Computed values

HoTiO3Cl (C2/m)
functional: r²SCAN
volume: 14.7 Å³ per atom

monoclinic ordered CdSiAs₀.₅P₁.₅ (C2, monoclinic), start: r²SCAN
functional: GW (G0W0@r²SCAN)
calculated band gap: 2.03 eV

orthorhombic zinc beryllium oxide (ZnBeO₂) (Pna2₁, orthorhombic)
functional: HSE06
calculated least direct gap: 4.77 eV

beta-BW (Cmcm, orthorhombic)
functional: r²SCAN
volume: 10.3 Å³ per atom
experimental value: BW (I41/amd): volume 10.27 Å³/atom (diffraction)